DFT results

Within PBE, Zr₂NbN₃ (C2/c) is found to have a density of 7.517 g/cm3, a mean nearest-neighbor separation of 2.251 Å, an a-axis lattice constant of 5.570 Å, a b lattice parameter of 9.637 Å, a c of 5.526 Å and an angle β between the conventional lattice vectors a and c of 109.0 °. Within PBE, B₅AlN₆ (R3) is found to have a density of 3.419 g/cm3, a mean nearest-neighbor separation of 1.597 Å, an a-axis lattice constant of 4.614 Å, a c of 13.05 Å and a B-site bond length averaged over the 4 nearest neighbours of 1.600 Å. Ag₅BiS₄ (Cmc2₁) was studied in PBEsol, where its density equals 7.230 g/cm3, its mean nearest-neighbor separation equals 2.488 Å, its a-axis lattice constant equals 7.803 Å, its b lattice parameter equals 12.18 Å, its c equals 8.474 Å and its Bi-site bond length averaged over the 3 nearest neighbours equals 2.590 Å. MgO₂ (Fm-3m) was studied in PBE, where its density equals 3.055 g/cm3, its mean nearest-neighbor separation equals 2.150 Å, its a-axis lattice constant equals 4.965 Å and its shortest Mg–X distance (X any atom) equals 2.150 Å. In experiments on MgO2 (Pa-3), the density is 3.3 g/cm³. Within PBEsol, Co₄GeSi (Pmc2₁) is found to have a density of 8.726 g/cm3, a mean nearest-neighbor separation of 2.306 Å, an a-axis lattice constant of 3.717 Å, a b lattice parameter of 7.055 Å, a c of 4.883 Å and a Co-site bond length averaged over the 13 nearest neighbours of 2.522 Å. Hf₂VTiN₄ (Cmmm) was studied in PBEsol, where its density equals 10.20 g/cm3, its mean nearest-neighbor separation equals 2.177 Å, its a-axis lattice constant equals 6.171 Å, its b lattice parameter equals 8.719 Å, its c equals 3.097 Å and its V-site bond length averaged over the 6 nearest neighbours equals 2.192 Å. Within PBE, YIn₂GaO₆ (R3) is found to have a density of 6.354 g/cm3, a mean nearest-neighbor separation of 2.084 Å, an a-axis lattice constant of 5.492 Å, a c of 14.53 Å and an Y-site bond length averaged over the 6 nearest neighbours of 2.294 Å. InBiF₄ (Cmmm) was studied in PBEsol, where its density equals 5.215 g/cm3, its mean nearest-neighbor separation equals 2.326 Å, its a-axis lattice constant equals 8.215 Å, its b lattice parameter equals 8.354 Å, its c equals 3.710 Å and its In-site bond length averaged over the 6 nearest neighbours equals 2.688 Å. Within PBE, CsGaBrF₂ (Imm2) is found to have a density of 3.499 g/cm3, a mean nearest-neighbor separation of 2.322 Å, an a-axis lattice constant of 9.081 Å, a b lattice parameter of 9.153 Å, a c of 7.321 Å and a Ga-site bond length averaged over the 4 nearest neighbours of 2.318 Å. Within PBEsol, B2 YRh (Pm-3m) is found to have a density of 8.198 g/cm3, a mean nearest-neighbor separation of 2.933 Å, an a-axis lattice constant of 3.387 Å and an Y-site bond length averaged over the 8 nearest neighbours of 2.933 Å. Experiment gives it a = 3.41 Å (CsCl type, 298 K). HfZr₃Si₄ (Pm) was studied in PBEsol, where its density equals 6.832 g/cm3, its mean nearest-neighbor separation equals 2.585 Å, its a-axis lattice constant equals 5.259 Å, its b lattice parameter equals 3.772 Å, its c equals 6.918 Å and its angle β between the conventional lattice vectors a and c equals 90.08 °. TaMoS₃Se (P3m1) was studied in PBE+D3(BJ), where its density equals 6.707 g/cm3, its mean nearest-neighbor separation equals 2.456 Å, its a-axis lattice constant equals 3.257 Å, its c equals 12.18 Å and its Ta-site bond length averaged over the 6 nearest neighbours equals 2.510 Å. Within PBEsol, Nb₂CoCu (P4/mmm) is found to have a density of 8.915 g/cm3, a mean nearest-neighbor separation of 2.652 Å, an a-axis lattice constant of 4.353 Å, a c of 3.031 Å and a Nb-site bond length averaged over the 8 nearest neighbours of 2.652 Å. Co2Ni2PbGe (P3m1) was studied in PBEsol, where its density equals 10.99 g/cm3, its mean nearest-neighbor separation equals 2.380 Å, its a-axis lattice constant equals 4.022 Å, its c equals 5.553 Å and its Pb-site bond length averaged over the 11 nearest neighbours equals 2.737 Å. wurtzite AlAs (P6₃mc) was studied in PBE, where its density equals 3.587 g/cm3, its mean nearest-neighbor separation equals 2.481 Å, its a-axis lattice constant equals 4.047 Å, its c equals 6.651 Å and its Al-site bond length averaged over the 4 nearest neighbours equals 2.484 Å. When AlAs (F-43m) is measured, the density is 3.72 g/cm³. WS3 (Imma) was studied in PBEsol, where its density equals 6.183 g/cm3, its mean nearest-neighbor separation equals 2.289 Å, its a-axis lattice constant equals 6.718 Å, its b lattice parameter equals 8.116 Å, its c equals 5.517 Å and its mean first-shell distance at the S site equals 2.302 Å. Within PBE, MnCoPd₃Fe₃ (P-4m2) is found to have a density of 9.185 g/cm3, a mean nearest-neighbor separation of 2.604 Å, an a-axis lattice constant of 3.752 Å, a c of 7.712 Å and a Fe-site bond length averaged over the 12 nearest neighbours of 2.659 Å. Pb₂SiGe₃ (Cm) was studied in PBEsol, where its density equals 6.596 g/cm3, its mean nearest-neighbor separation equals 2.524 Å, its a-axis lattice constant equals 14.17 Å, its b lattice parameter equals 4.269 Å, its c equals 6.079 Å and its angle β between the conventional lattice vectors a and c equals 115.3 °. Within rev-vdW-DF2, 1T-PtTe₂ is found to have a density of 9.936 g/cm3, a mean nearest-neighbor separation of 2.721 Å, an a-axis lattice constant of 4.072 Å, a c of 5.242 Å and a Te-site bond length averaged over the 3 nearest neighbours of 2.721 Å. In experiments on it, the density is 10.16 g/cm³ (moncheite) and a = 4.025, c = 5.224 Å (trigonal 1T (CdI2 type), single crystal, X-ray diffraction). CO₂ (P6₂22) was studied in r2SCAN, where its density equals 3.017 g/cm3, its mean nearest-neighbor separation equals 1.387 Å, its a-axis lattice constant equals 4.255 Å, its c equals 4.635 Å and its shortest C–X distance (X any atom) equals 1.387 Å. Experiment gives CO2 (solid, Pa-3) a density of 1.53 g/cm³. Within r2SCAN, SiSn (P3m1) is found to have a density of 4.479 g/cm3, a mean nearest-neighbor separation of 2.602 Å, an a-axis lattice constant of 4.250 Å, a c of 66.12 Å and a Sn-site bond length averaged over the 4 nearest neighbours of 2.605 Å. TaSiC₂ (P3m1) was studied in r2SCAN, where its density equals 8.092 g/cm3, its mean nearest-neighbor separation equals 1.887 Å, its a-axis lattice constant equals 3.122 Å, its c equals 17.00 Å and its mean first-shell distance at the Ta site equals 2.145 Å. Within PBE, Ta3Ti (Cmmm) is found to have a density of 13.60 g/cm3, a mean nearest-neighbor separation of 2.852 Å, an a-axis lattice constant of 3.319 Å, a b lattice parameter of 4.654 Å, a c of 9.339 Å and a Ti-site bond length averaged over the 8 nearest neighbours of 2.854 Å. GeSn₂C₂ (R3m) was studied in rev-vdW-DF2, where its density equals 6.384 g/cm3, its mean nearest-neighbor separation equals 2.134 Å, its a-axis lattice constant equals 3.147 Å, its c equals 60.78 Å and its mean first-shell distance at the Sn site equals 2.182 Å.